First-principles data

Calculations on a neutral Fe-on-Mn antisite in MnFeCoPd (P4mm, No. 99) (periodic cell with 32 atoms) with SOGGA yield a density of states N(E) averaged over approximately E_F ± 0.4 eV of 1.214 states/eV per atom, a spin polarisation in the vicinity of the Fermi level of 8.33 %, a total magnetization of the cell of 54.74 μ_B and a maximum site-projected spin moment of 2.819 μ_B.

With r²SCAN, we obtain for Zr5Ga2Sb (Fmmm, No. 69) a cell length a of 10.28 Å, a b lattice parameter of 10.28 Å and a c of 12.62 Å.

With GGA-PBEsol, we obtain for a Pt atom occupying an In lattice site in InAs (1 out of 16) (remark: doubtful: the moment doesn't fit the electron count, so bands are partly filled on this k-mesh) a theoretical HOMO-LUMO energy gap ΔE_HL of 0.000 eV.

With GGA-PBEsol, we obtain for L12 PtNi3(311) surface (Pm-3m, No. 221) (5.4 Å thick) a density of states N(E) averaged over approximately E_F ± 0.2 eV of 1.685 states/eV per atom, a spin polarisation in the vicinity of the Fermi level of -66.89 % and a maximum site-projected spin moment of 0.828 μ_B.

Calculations on CsNa2TaS4(100) surface (I-42m, No. 121) (14.4 Å thick) with PET-MAD-S 1.6+D3(BJ) (machine-learned potential) yield a surface formation energy of 0.3 J/m².

With MACE-MPA-0 (machine-learned potential), we obtain for Sr2ZnP2 (Ibam) a G_Hill of 24.84 GPa, an E_Hill of 63.83 GPa, a highest phonon frequency at q = 0 for the cell used in the calculation of 254.8 cm⁻¹, a ν_H of 0.285, a longitudinal sound speed in the polycrystalline material of 4.569 km/s and a transverse sound velocity v_t of the polycrystalline aggregate of 2.505 km/s.

Calculations on a Ge atom occupying a Ga lattice site in Hf3Ta2Ga3 (P63/mcm, No. 193) (1 out of 12) with PET-OMAD-S (machine-learned potential) yield an energy of substitution of -0.7 eV.

Calculations on Ta2W3 (P4/mmm, No. 123) with optB88-vdW (remark: doubtful: it includes the strain energy of another functional's geometry) yield a formation energy from the elements of -0.1 eV per atom.

Calculations on a Hf atom occupying a Mo lattice site in Mo2C (P-31m, No. 162) (1 out of 18) with GGA-PBEsol (remark: doubtful) yield an energy of substitution of -1.2 eV.

Calculations on tetragonal Pt3Al (P4/mbm, No. 127) with HSE yield a density of states N(E) averaged over approximately E_F ± 0.4 eV of 0.407 states/eV per atom.

Calculations on a neutral C interstitial in In3Te (R-3m) (28-atom cell, from the pure elements) with GGA-PBEsol yield a formation enthalpy of 3.0 eV.

With GGA-PBEsol, we obtain for MgNi2Ga (P4/mmm, No. 123) a lowest optical-branch frequency at the BZ center (negative for an imaginary mode) of 163.9 cm⁻¹.

Calculations on neutral Li in an interstitial position in ordered Cd0.4Hg0.6S0.6Se0.4 (Imm2, No. 44) (30-site supercell, all Δμ = 0 relative to the elemental phases) with GGA-PBEsol yield a formation enthalpy of -0.8 eV.

With HSE, we obtain for SrMoF6(110) surface (Fm-3m, No. 225) (9.2 Å thick) an EA of 5.5 eV.

Calculations on a sheet of PdSeS (P3m1, No. 156) (layer number N = 1) with HSE06+D3(BJ) yield a theoretical E_g^dir of 1.805 eV. Experimentally, bulk PdSeS (alloy, Pbca) has a band gap of 0.65 eV.

With GAM, we obtain for a Pd atom occupying a Pt lattice site (next to 10 Pt and 2 W) in WPt8 (I4/mmm, No. 139) (1 out of 24) (remark: doubtful: it includes the strain energy of another functional's geometry) an energy of substitution of 0.1 eV.

With M06-2X, we obtain for N substituting for O (site 2 of 3) in HgZn3O4 (Pmn21) (1 in 16) a theoretical largest E_g near the Fermi energy of 4.333 eV, a theoretical HOMO-LUMO energy gap ΔE_HL of 4.333 eV, a total magnetization of the cell of 1 μ_B and a maximum site-projected spin moment of 0.527 μ_B.

With HSE, we obtain for inverse Heusler Fe2NiGa(110) surface (8.0 Å thick) a theoretical energy gap of 0.0 eV.

With HSE, we obtain for an As atom occupying a Se lattice site (site 2 of 3) in Cd2Zn4S3Se3 (Pmm2, No. 25) (1 out of 6) an energy of substitution of 2.5 eV.

With DFT-LDA, we obtain for Hf3PtS8 (P2/m) an electron effective mass of 0.66 m0.

With DFT-LDA, we obtain for a sheet of SbSeCl (R-3m, No. 166) (2 monolayers) an EA of 4.9 eV.

Calculations on the (101) surface of Ti3PdNi2 (P4/mmm) (10.8 Å film) with r2SCAN+rVV10 yield a surface formation energy of 2.4 J/m².

Calculations on orthorhombic GeS with HISS yield a theoretical largest E_g near the Fermi energy of 1.965 eV and a theoretical HOMO-LUMO energy gap ΔE_HL of 1.965 eV. Experimentally, GeS (Pnma) has a band gap of 1.65 eV.

Calculations on AgZnGaTe3(010) surface (Cm, No. 8) (4.3 Å thick) with HSE12 yield an EA of 3.0 eV.

With HSEsol, we obtain for ordered Ba0.25Ca0.75Se(110) surface (P4/mmm, No. 123) (9.2 Å thick) a theoretical E_g^dir of 2.932 eV.

With HSE, we obtain for Nb substituting for Mo (next to 8 Mo and 4 Ni) in Mo6PtNi (P4/mmm) (1 in 24) an energy of substitution of -0.1 eV.

With r²SCAN, we obtain for the (001) surface of Nb4InTe4Se4 (F-43m) (11.0 Å film) a density of states N(E) averaged over approximately E_F ± 0.2 eV of 0.419 states/eV per atom.

Calculations on AgTlI2(100) surface (I4/mcm, No. 140) (12.3 Å thick) with HLE17 yield an EA of 5.0 eV.

Calculations on a neutral N vacancy (next to 3 Hf, 1 N and 3 V) in HfNb2VN4 (P3m1, No. 156) (periodic cell with 32 atoms) with WC yield a density of states N(E) averaged over approximately E_F ± 0.4 eV of 0.395 states/eV per atom.

With MS-PBEl, we obtain for a Sc atom occupying a vanadium lattice site in WVS4 (P-3m1, No. 164) (1 out of 6) (remark: doubtful: it includes the strain energy of another functional's geometry) an energy of substitution of -0.1 eV.

Calculations on V(001) surface (Pm-3n, No. 223) (11.2 Å thick) with MS-PBEl yield a density of states N(E) averaged over approximately E_F ± 0.2 eV of 1.426 states/eV per atom.

Calculations on Mg4Zn8S11N (Cm) with r²SCAN yield a cell length a of 10.73 Å, a b lattice parameter of 7.630 Å and a c of 11.54 Å.